Measurements on unstrained Sc2O3 (Ia-3) find a band gap of 6.3 eV. rev-vdW-DF2 gives Sc2O3 (R-3c) (-2% uniaxial strain along [1-100]) a computed band gap of 4.18 eV.
GGA-PBE gives tetragonal ordered SrHf0.5Ti0.5O3 (P4/mmm) a volume of 13.2 Å³/atom.
Measurements on CO2 (Pa-3) find a volume of 14.82 Å³/atom (150 K, diffraction). GGA-PBE gives hexagonal carbon dioxide (P6222) a volume of 8.2 Å³/atom.
PET-MAD-S 1.6 (machine-learned potential) predicts that rhombohedral ordered Ga0.5Al0.5P (R3m) (under biaxial strain of -0.75% in the (11-20) plane) has an energy relative to the unstrained cell of 1.150 meV/atom and a mean in-plane stress, positive in tension of -1.264 GPa.
PET-OMat-S (machine-learned potential) predicts that hexagonal Mo2ZrN3 (P6322) (under biaxial strain of +1.2% in the (11-20) plane) has an energy relative to the unstrained cell of 5.152 meV/atom and a mean in-plane stress, positive in tension of 6.207 GPa.
GGA-PBEsol gives HfWTi2O8 (Pmm2) (-0.75% biaxial strain in the (001) plane) a lattice constant a of 3.931 Å, a lattice constant b of 6.333 Å, a lattice constant c of 8.323 Å, a density of 4.697 g/cm³, a mean distance to the nearest neighbour of 1.884 Å and a shortest distance from Ti to its first shell of neighbours of 1.782 Å.
In the lab, PbTe (Fm-3m) at ambient pressure shows a volume of 33.60 Å³/atom (diffraction). RPBE gives rock-salt PbTe (Fm-3m) (at 1.5 GPa) a volume of 35.2 Å³/atom.
r²SCAN gives orthorhombic VMgO3 (Cmcm) an electron effective mass of 2.34 m_e.